{"compound": "scheelite-type PbWO4", "system": "(001) slab, d_slab = 6.0 Å", "method": "PBE0@PBE", "theoretical band-gap energy [eV]": 4.72, "experiment": "bulk PbWO4 (I41/a): band gap 4.7 eV (thermoluminescence and photocurrent)"}
{"compound": "w-InN", "method": "DFT-HSE06", "theoretical band-gap energy [eV]": 0.75, "experiment": "band gap 0.7 eV (photoluminescence)"}
{"compound": "LiBiCl4", "space_group": "C2/m, no. 12", "system": "2D sheet, 1 ML", "method": "PBEsol+D3(BJ)", "theoretical band-gap energy [eV]": 2.79}
{"compound": "WMoN", "space_group": "R3m, no. 160", "system": "(11-20) slab, d_slab = 5.7 Å", "method": "DFT-PBEsol", "theoretical band-gap energy [eV]": 0.00}
{"compound": "InGaAsSb", "space_group": "P3m1, no. 156", "system": "(11-20) slab, d_slab = 8.6 Å", "method": "B3LYP", "theoretical band-gap energy [eV]": 1.95}
{"compound": "IrRhAl2", "space_group": "P4/mmm, no. 123", "system": "(110) slab, d_slab = 8.4 Å", "method": "DFT (LDA)", "theoretical band-gap energy [eV]": 0.00}
{"compound": "Bi2Te3", "space_group": "R-3m, no. 166", "system": "2D sheet, 2 monolayers", "method": "MS2", "theoretical band-gap energy [eV]": 0.60, "experiment": "Bi2Te3 (rhombohedral tetradymite, R-3m): band gap 0.14 eV (film, 10 layers, 300 K, ARPES)"}
{"compound": "LiAuO", "space_group": "I4/mmm, no. 139", "system": "(100) slab, d_slab = 9.2 Å", "method": "HSE06+D3(BJ)-ATM", "theoretical band-gap energy [eV]": 0.00}
{"compound": "HfVN2", "space_group": "P-6m2", "method": "DFT-r2SCAN", "theoretical band-gap energy [eV]": 0.00}
{"compound": "Na2Zn2S3", "space_group": "P21/c, no. 14", "method": "HSE06@PBE", "theoretical band-gap energy [eV]": 3.22, "experiment": "Na2Zn2S3 (C2/c): band gap 3.6 eV (powder, diffuse reflectance)"}
{"compound": "wurtzite BP", "method": "GFN1-xTB (tight binding)", "theoretical band-gap energy [eV]": 2.57, "experiment": "BP (F-43m): band gap 2.0 eV (298 K)"}
{"compound": "ordered Zn0.5Cd0.5S", "space_group": "P-4m2, no. 115", "method": "PBEsol+D3(BJ)", "theoretical band-gap energy [eV]": 1.70}